Computed values

Calculations on a disordered solid solution of Cd₀.₂₅Zn₀.₇₅GeAs₂ (I-42d) with r2SCAN+rVV10 yield an E_form of -0.19 eV per atom. Calculations on Sn₂TiO₄ (P4₂/mbc) with r2SCAN yield an E_form of -2.20 eV per atom. Calculations on In2TiO5 (Pnma) with r2SCAN yield an E_form of -2.40 eV per atom. With r2SCAN+U, we obtain for a disordered solid solution of (Ni₀.₈₇₅Mg₀.₁₂₅)₂V₂O₇ (P2₁/c) an E_form of -2.08 eV per atom. Calculations on a disordered solid solution of TiIr₀.₇₅Zn₂.₂₅ (Pm-3m) with r2SCAN yield an E_form of -0.36 eV per atom. With r2SCAN+rVV10, we obtain for MnCoNiTe₃ (P2₁/m) an E_form of -0.24 eV per atom. Calculations on a disordered solid solution of Pt₀.₇₆₂W₀.₂₃₈Se₂ (P-3m1) with r2SCAN+rVV10 yield an E_form of -0.40 eV per atom. With r2SCAN+U, we obtain for a disordered solid solution of Ba₅V₁.₂₅Co₃.₇₅O₁₄ (C2/m) (remark: The cell didn't keep the structure that is given, since the atoms of one kind of site moved 0.35 Å together, so its values are those of a distorted form) an E_form of -2.29 eV per atom. Calculations on chalcostibite CuSbS₂ with r2SCAN+rVV10 yield an E_form of -0.33 eV per atom. When CuSbS2 (Pnma) is measured, the formation enthalpy is -126.9 kJ/mol (powder, 298 K, EMF with a Cu+ solid electrolyte). Calculations on a disordered solid solution of LaCo₀.₅Ru₀.₅Si (P4/nmm) with r2SCAN+rVV10 yield an E_form of -0.73 eV per atom. With r2SCAN, we obtain for a disordered solid solution of Ca₃Ge₀.₇₆₂Pb₀.₂₃₈O (Pm-3m) an E_form of -1.74 eV per atom. Calculations on Cu₁₅Pd₂Y₂ (R-3m) with r2SCAN yield an E_form of -0.19 eV per atom.